Computed values

Task: estimate the PBE+D3 result for Al<sub>4</sub>Te<sub>2</sub>SeS [P3m1] (-3% biaxial strain in the (0001) plane).
Answer: average volume per atom 26.2 Å³/atom

Task: estimate the r2SCAN meta-GGA result for ZrTi3Nb2N6 [P4/mmm] (+1.5% uniaxial strain along [100]).
Answer: average volume per atom 10.5 Å³/atom

Task: estimate the PET-OMat-S (machine-learned potential) result for ZnGa2Se4 [C2].
Answer: average volume per atom 25.1 Å³/atom

Task: estimate the rigid-ion Morse (force field) result for K2NiF4-type Sr<sub>2</sub>ZrO<sub>4</sub> (+1% uniaxial strain along [110]).
Answer: average volume per atom 15.9 Å³/atom

Task: estimate the WC result for tetragonal PbTiO3 [P4mm] (+0.75% biaxial strain in the (100) plane).
Answer: average volume per atom 12.6 Å³/atom
Experiment gives unstrained PbTiO3 (P4mm) a volume of 12.63 Å³/atom (diffraction).

Task: estimate the DFT (PBEsol) result for Sr<sub>3</sub>GaNbO<sub>7</sub> [I4mm] (+1% biaxial strain in the (001) plane).
Answer: average volume per atom 13.5 Å³/atom

Task: estimate the SevenNet-l3i5 (machine-learned potential) result for LiCaAgAl [F-43m].
Answer: average volume per atom 20.1 Å³/atom

Q: What does DFT (PBEsol) give for AgAuF<sub>4</sub> [I4/mcm] (-1% biaxial strain in the (001) plane)?
A: The average volume per atom is 14.4 Å³/atom.
In the lab, unstrained AgAuF4 (I4/mcm) shows a volume of 15.12 Å³/atom (diffraction).